DFT results

- hexagonal AlCuTm (P$\bar{6}$2m): r2SCAN formation energy from the elements -0.52 eV atom⁻¹
- hexagonal CoSc$_6$Te$_2$ (P$\bar{6}$2m), (10$\bar{1}$0) surface plane: r2SCAN (remark: on (10−10), next to Sc) r2SCAN activation energy for dissociation of adsorbed CH$_4$ 0.64 eV, dissociative adsorption barrier of gas-phase CH$_4$ (r2SCAN) 0.513 eV, final-state energy for CH$_4$ dissociation onto adjacent sites (r2SCAN) -1.51 eV, CH$_4$ dissociation TS energy (r2SCAN) 0.51 eV
- monoclinic Sc$_2$GeTe$_4$ (C2/m): r2SCAN+rVV10 K$_0$ 40 GPa
- cubic TiHg$_{12}$Mg$_3$S$_{16}$ (I$\bar{4}$3m), (301) surface plane: r2SCAN+rVV10 (remark: perhaps lowered by a distortion) specific surface energy 0.41 J m-2
- cubic perovskite SrGeO$_3$: DD-RSH-CAM with spin-orbit coupling calculated bandgap energy 3.22 eV [measured: band gap 2.7 eV (cubic perovskite)]
- orthorhombic GaPt$_3$Y$_4$ (Pmm2), (110) surface plane: r2SCAN specific surface energy 1.17 J m-2
- tetragonal Sn$_3$Au$_5$Na$_2$ (P$\bar{4}$m2): r2SCAN theoretical density 9.96 g/cm3, E$_{hull}$ (compound itself excluded from the hull) 68 meV atom⁻¹, energy of cohesion 3.12 eV atom⁻¹, total DOS at the Fermi energy 0.37 per eV per atom
- CrB-type AlHf, (041) surface plane: r2SCAN vacuum work function 4.42 eV
- Zr3Al3C (Fd-3m): r2SCAN volume 17.0 Å³/atom
- triclinic Bi$_4$Mg$_3$Sb$_2$ (P$\bar{1}$): r2SCAN+rVV10 theoretical density 7.23 g/cm3, energy of cohesion 2.45 eV atom⁻¹, total DOS at the Fermi energy 0.385 per eV per atom
- hexagonal AlAcSr (P6$_3$/mmc), (10$\bar{1}$2) surface plane: r2SCAN specific surface energy 0.71 J m-2
- tetragonal PdBaSi$_3$ (I4mm): r2SCAN net magnetization 0.00 μB per atom
- Co2ZrAl (Fm-3m): r2SCAN formation energy from the elements -0.51 eV atom⁻¹
- monoclinic Sc$_5$Te$_4$Se (C2/m): r2SCAN volume 24.5 Å³/atom
- tetragonal B$_{16}$BiAs$_8$P$_7$ (I$\bar{4}$), (100) surface plane: r2SCAN specific surface energy 1.96 J m-2
- C14 Ni$_3$Nb$_2$Si, (10$\bar{1}$3) surface plane: r2SCAN specific surface energy 2.61 J m-2
- monoclinic Ta$_7$S$_{12}$ (C2/m): r2SCAN+rVV10 theoretical density 7.79 g/cm3, E$_{hull}$ (compound itself excluded from the hull) 17 meV atom⁻¹, energy of cohesion 6.21 eV atom⁻¹, total DOS at the Fermi energy 0.39 per eV per atom
- triclinic NaNdS$_2$O$_8$ (P$\bar{1}$), (001) surface plane: the study of adsorption in HSE06+D4 (starting from r2SCAN's structures) energy of adsorption of H$_2$O from the D4-corrected HSE06 hybrid functional -0.97 eV, energy of adsorption of NH$_3$ from the D4-corrected HSE06 hybrid functional -1.19 eV, HSE06-D4 relative adsorption energy ΔΔE_ads(H$_2$O − NH$_3$) 0.23 eV
- triclinic W$_2$MnLi$_2$O$_8$ (P$\bar{1}$): r2SCAN+U formation energy from the elements -2.32 eV atom⁻¹
- Mo8Ga41 (R-3), (10-11) surface: r2SCAN specific surface energy 1.01 J m-2
- orthorhombic AlGa$_3$Hf$_2$ (Cmmm): r2SCAN K$_0$ 116 GPa
- MgCu2Ga3 (P4mm): r2SCAN modulus of elasticity in shear 22 GPa, E 61 GPa
- orthorhombic GaZn (Cmcm): revTPSS theoretical density 7.18 g/cm3, total DOS at the Fermi energy 0.28 per eV per atom
- tetragonal In$_2$ZnGeP$_4$ (I$\bar{4}$2m), (101) surface plane: r2SCAN specific surface energy 0.85 J m-2
- HgSb2O6 (P-31m): HSE06 calculated minimum direct band gap 2.91 eV
- orthorhombic Bi$_6$Ga$_2$Ca$_5$ (Pbam): r2SCAN+rVV10 formation energy from the elements -0.75 eV atom⁻¹
- tetragonal Mn$_3$Dy$_2$Si$_5$ (P4/mnc), isolated As solute atom: r2SCAN As solution enthalpy -0.24 eV, enthalpy of solution of As at saturation 1.56 eV, ΔV$_{rel}$(As) 5.1 Å3, ΔH$_{sol}$(saturation) − ΔH$_{sol}$(elemental reference) 1.80 eV
- orthorhombic GeIrTe (Pbca): HSE06 calculated minimum direct band gap 1.13 eV, calculated E$_g$ (with SOC) 0.96 eV
- cubic SnRhTa (F$\bar{4}$3m): HSE06 calculated minimum direct band gap 2.09 eV, calculated E$_g$ (with SOC) 1.46 eV
- tetragonal Ga$_4$V$_2$Mg (I4/mmm): r2SCAN formation energy from the elements -0.28 eV atom⁻¹
- orthorhombic AuAgBa$_4$O$_6$ (Cmcm): r2SCAN net magnetization 0.00 μB per atom
- tetragonal CdBeSi$_2$P$_4$ (I$\bar{4}$): r2SCAN+rVV10 K$_0$ 92 GPa